Simulation summary

TM run on Cs3 In2 O6 Tl1 in C2/m (remark: doubtful) finished: orientationally averaged effective hole mass (harmonic average) = 1.754 m_e
GGA-PBEsol run on N2 O8 Sn1 Sr1 in C2/m (remark: doubtful) finished: orientationally averaged effective hole mass (harmonic average) = 2.311 m_e
GGA-PBEsol run on lutetium disilicate (Lu₂Si₂O₇) in Fd3̄m finished: orientationally averaged effective hole mass (harmonic average) = 1.316 m_e, GH = 146.8 GPa, E_VRH = 366.9 GPa, C11 = 458.0 GPa, C12 = 138.2 GPa [experiment: Lu2Si2O7 (C2/m): Young's modulus = 178 GPa]
DFT-LDA run on Hf1 N2 Zn1 in R3̄m finished: orientationally averaged effective hole mass (harmonic average) = 0.589 m_e